When cubic O₃SrTi is calculated with LDA, the lowest optical phonon at the zone centre (negative if imaginary) is 66.19 cm⁻¹. We ran r2SCAN on cobalt tungsten phosphide (CoWP) (Pnma) (+1.2% shear, axes [010] and [001]) and found that its mean distance to the nearest neighbour is 2.231 Å, its shortest distance from Co to its first shell of neighbours is 2.167 Å and its longest distance from Co to its first shell of neighbours is 2.332 Å. When ZnTe (F-43m) is calculated with PBE (remark: without LO-TO splitting), the highest zone-center phonon is 171 cm-1. In experiments on it, the highest zone-centre phonon is 177 cm⁻¹ (zinc blende, single crystal, 300 K, off-resonance Raman). We ran PBEsol on BiIn₂Sb (P2₁/m) (biaxially strained by +2.4% in the (001) plane) and found that its longest distance from Bi to its first shell of neighbours is 3.113 Å and its strain normal to the (001) plane is -2.656 %. We ran PBEsol on CoAg2Cu (Ama2) (-2% uniaxial strain along [010]) and found that its lattice constant a is 4.341 Å, its lattice constant b is 9.358 Å, its lattice constant c is 5.463 Å, its density is 10.12 g/cm³, its mean distance to the nearest neighbour is 2.558 Å and its shortest distance from Cu to its first shell of neighbours is 2.483 Å. When yttrium indium nitride (Y₄InN₅) (R3̄m) is calculated with PBE, the electron effective mass is 0.32 m_e. We ran PBE on α-FeO₄S (Cmcm) (FM ordering) and found that its lattice constant a is 5.306 Å, its lattice constant b is 8.116 Å, its lattice constant c is 6.740 Å, its density is 3.476 g/cm³ and its mean distance to the nearest neighbour is 1.581 Å. Measurements on FeO4S (α, CrVO4 type, Cmcm) find a density of 3.65 g/cm³ (powder, X-ray density). We ran WC on Co₃GeSi₂Zr₃ (P6̄2m) (remark: doubtful) and found that its magnetic moment is 0.09 μB/atom. We ran PBE on L10 CuNi and found that its volume is 11.3 Å³/atom. We ran TPSS on CGe₂Si₃ (P3m1) (at 4 gigapascals) and found that its density of states within about 0.2 eV of the Fermi level is 0.152 states/eV per atom. We ran PBE on ordered Si₀.₅Ge₀.₅ (P6̄m2) (biaxially strained by -1.6% in the (0001) plane) and found that its energy relative to the unstrained cell is 6.991 meV/atom and its mean in-plane stress, positive in tension is -3.270 GPa. When C₂Sr-II (C2/c) (ε_[001] = -3%, uniaxial) is calculated with PBE, the longest distance from Sr to its first shell of neighbours is 3.070 Å and the mean transverse strain is 1.261 %. When cesium ruthenium chloride (Cs₂RuCl₆) (Fm3̄m) (ε_[001] = -0.75%, uniaxial) is calculated with CHGNet 0.3.0 (machine-learned potential), the energy relative to the unstrained cell is 0.043 meV/atom and the uniaxial stress, positive in tension is -0.049 GPa. We ran PBE on V17Au3Sn6 (P31m) and found that its lattice constant a is 7.586 Å and its lattice constant c is 8.315 Å. When LaCrAsS (P4/nmm) is calculated with PBEsol, the volume is 21.8 Å³/atom. We ran PBEsol on the Ag-Au-Sn compound Ag₂AuSn (Fm3̄m) (in the Ag₂NiSn lattice) and found that its mean distance to the nearest neighbour is 2.770 Å and its mean distance from the Au site to its 8 nearest neighbours is 2.770 Å.